Simulation summary

When HfZr3S8 [P-4m2] is calculated with PBEsol, the computed band gap is 0.75 eV.
When W2MoO9 [Cmmm] is calculated with PBE, the formation energy is -2.05 eV per atom.
We ran EAM (force field) on Fe2CoCu [Cmcm] and found that its energy per atom referenced to the Pmmm atomic arrangement is 0.484 meV per atom.
We ran PET-OMat-S (machine-learned potential) on ScInAl2N4 [P4/mmm] (remark: without LO-TO splitting) and found that its maximum zone-center phonon frequency (no LO-TO splitting) is 728 cm⁻¹.
When ordered Ge0.75Si0.25 [P3m1] (biaxially strained by -4.5% in the (0001) plane) is calculated with B3PW91, the computed minimum direct band gap is 1.492 eV.
We ran PBEsol on Rb2FCl [P4/mmm] (remark: without LO-TO splitting) and found that its maximum zone-center phonon frequency (no LO-TO splitting) is 173 cm⁻¹.
We ran GFN1-xTB (tight binding) on In2GaP3 [P3m1] (shear strain of +2.4% between the [1-100] and [11-20] directions) and found that its elastic strain energy is 1.387 meV per atom and its shear component of the stress tensor is 0.755 GPa.
When Ta2GeC [P-4m2] is calculated with PBEsol, the atomic volume is 18.5 Å3/atom.
When Ga3As2Sb [I-4m2] is calculated with PBE, the formation energy is -0.26 eV per atom.
Experiment gives unstrained MgSiO3 (Pbca) a volume of 10.40 Å³/atom (diffraction). When high-temperature clinoenstatite (MgSiO3) [C2/c] (uniaxially strained by +1% along [100]) is calculated with PET-OMAD-S (machine-learned potential), the atomic volume is 10.9 Å3/atom.
We ran LDA on PbCd5SeTe5 [P3m1] and found that its electron effective mass is 0.24 m_e.
When Ga7AlP6Sb2 [Pm] ((001) in-plane biaxial strain of -3%, no out-of-plane cell relaxation) is calculated with GFN1-xTB (tight binding), the elastic strain energy is 22.06 meV per atom and the half-trace of the in-plane stress tensor (compression negative) is -5.357 GPa.
We ran HSE06 on MoO2 [P42/mnm] (same cell size and shape as PbO2) and found that its net magnetization is 0.67 μ_B/atom.
We ran PET-OMAD-S (machine-learned potential) on a two-dimensional crystal of MoSe2 (biaxially strained in plane by +3%) (remark: without LO-TO splitting) and found that its maximum zone-center phonon frequency (no LO-TO splitting) is 342 cm⁻¹.
When a two-dimensional crystal of Hf2SnS3Se3 (biaxially strained in plane by +3%) is calculated with PBEsol, the E_vac − E_CBM is 5.67 eV.
We ran r2SCAN+rVV10 on W2MoS6 [P3m1] and found that its atomic volume is 18.1 Å3/atom.
When GeSi2O6 [C2] (+1% biaxial strain in the (100) plane) is calculated with LDA, the computed band gap is 4.13 eV.
When RhCo4 [R-3m] (+1.5% uniaxial strain along [0001]) is calculated with PET-OMat-S (machine-learned potential), the atomic volume is 11.8 Å3/atom.
When Rb2FeZnF6 [R3m] is calculated with PBE+U, the computed Eg sampled on the k-grid (possibly larger than the full-zone gap, set to 0 when less than 0.1 eV) is 2.42 eV.
We ran PBE+rVV10L on Ti2CdSi [Imma] and found that its DOS within ~0.4 eV of EF is 0.834 states/eV per atom.
When LaNbSe4 [I41/a] (biaxially strained by -3% in the (001) plane) is calculated with HSE06@PBE, the computed minimum direct band gap is 1.792 eV.
We ran PET-OMat-S (machine-learned potential) on GaAlNP [P3m1] and found that its atomic volume is 15.4 Å3/atom.
We ran Tersoff (force field) on ordered Si0.125Ge0.875 [Amm2] (uniaxially strained by +1% along [010]) and found that its elastic strain energy is 1.016 meV per atom and its σ (uniaxial, tension positive) is 1.455 GPa.
When In2GaAlO6 [R3] ((0001) in-plane biaxial strain of -4.5%, no out-of-plane cell relaxation) is calculated with PBEsol, the mean distance to the closest neighbouring atom is 1.898 Å, the shortest Al nearest-neighbour distance is 1.833 Å and the distance from Al to its farthest first-shell neighbor is 1.915 Å.
We ran SevenNet-l3i5 (machine-learned potential) on ordered Ga0.625Al0.375N [Cm] (uniaxial ε_[001] = +1.5%, ε⊥ = 0) and found that its elastic strain energy is 2.506 meV per atom and its σ (uniaxial, tension positive) is 4.705 GPa.
When AuNiO2 [P-4m2] (uniaxially strained by +1.2% along [110]) is calculated with PBEsol, the DOS within ~0.2 eV of EF is 0.652 states/eV per atom, the elastic strain energy is 0.219 meV per atom and the σ (uniaxial, tension positive) is 0.595 GPa.
We ran PBEsol on antifluorite Li2S [Fm-3m] (+1% biaxial strain in the (001) plane) and found that its elastic strain energy is 0.902 meV per atom and its half-trace of the in-plane stress tensor (compression negative) is 0.945 GPa.
When B2SbP [P-4m2] is calculated with PBE, the Debye temperature from elastic constants is 639.0 K.
When Pd2Si [Fm-3m] (+1.5% biaxial strain in the (001) plane) is calculated with r2SCAN (remark: without LO-TO splitting), the maximum zone-center phonon frequency (no LO-TO splitting) is 314 cm⁻¹.
We ran PET-OMAD-S (machine-learned potential) on Na2LiScF6 [Fm-3m] and found that its atomic volume is 12.4 Å3/atom.
In experiments on ScN (Fm-3m), the Debye temperature is 721 K. We ran MACE-MPA-0 (machine-learned potential) on ScN [P63/mmc] (started as P63/mmc) and found that its Debye temperature from elastic constants is 658.0 K.
When WMoS2Se2 [P-6m2] is calculated with GFN1-xTB (tight binding) (remark: doubtful: it relaxed to a cell whose proportions differ from the given one's by over 8%), the lowest q = 0 optical phonon frequency ν_opt (minus sign if imaginary) is 24.49 cm⁻¹.